Benchmark for ErAl2Ge2 (P-3m1)

Lattice constant a
- calculated, PBEsol: 4.194 Å
- experiment: 4.18 Å (trigonal CaAl2Si2-type, 300 K, powder XRD)
- experiment: 4.178 Å (Al2CaSi2 type, X-ray powder Rietveld)

Lattice constant c
- calculated, PBEsol: 6.676 Å
- experiment: 6.654 Å (trigonal CaAl2Si2-type, 300 K, powder XRD)

Density
- calculated, PBEsol: 5.984 g/cm³
- calculated, r2SCAN: 5.99 g/cm³
- experiment: 6.032 g/cm³ (Al2CaSi2 type, X-ray density, powder XRD Rietveld)